DFT results

BaPdGa (P-6m2) by HISS (remark: without LO-TO splitting) => highest zone-center phonon 168 cm⁻¹
TaN₂F₄ (#2), uniaxially strained by +1.5% along [001] by rVV10 (remark: without LO-TO splitting) => highest zone-center phonon 2317 cm⁻¹
ZnV2O6 (Amm2), at 2 GPa by r2SCAN+D3(BJ) (remark: without LO-TO splitting) => highest zone-center phonon 1079 cm⁻¹; vs experimental value: ZnV2O6 (C2/m) at ambient pressure: highest zone-centre phonon 914 cm⁻¹ (powder, Raman)
calcium pyrovanadate (#12) by DFT-PBEsol (remark: without LO-TO splitting) => highest zone-center phonon 921 cm⁻¹